[GW (G₀W₀@PBE)] CaMg2Bi2 (P-3m1), +1% biaxial strain in the (0001) plane: computed VBM–CBM gap = 0.94 eV
[hybrid DFT (HSE06)] titanium orthosilicate (TiSiO₄) (#3): computed direct band gap = 5.794 eV
[hybrid DFT (HSE06)] ordered GeS₀.₁₂₅Se₀.₅Te₀.₃₇₅ (#6): computed VBM–CBM gap = 1.08 eV
[HSE06@PBE] ZrSiC₂ (#156), ordered, space group P3m1, 25% unlike pairs: computed VBM–CBM gap = 1.42 eV
[DFT (PBE)] FeBC (P63mc): cell volume per atom = 8.1 Å³ per atom
[DFT (PBEsol)] TiNiSi₂ (#123), +3% biaxial strain parallel to (001), zero out-of-plane strain: mean nearest-neighbour (NN) spacing = 2.617 Å, shortest center-to-vertex distance in the Ti coordination polyhedron = 2.617 Å, longest Ti–neighbour distance in the first coordination sphere = 2.749 Å
[MACE-MPA-0 (machine-learned potential)] InGaSe₃ (#194): formation enthalpy = -0.41 eV/atom
[hybrid DFT (HSE06)] cubic perovskite strontium titanium oxide, uniaxially strained by +2% along [001]: computed VBM–CBM gap = 3.19 eV [observed: unstrained SrTiO3 (perovskite, Pm-3m): band gap 3.27 eV]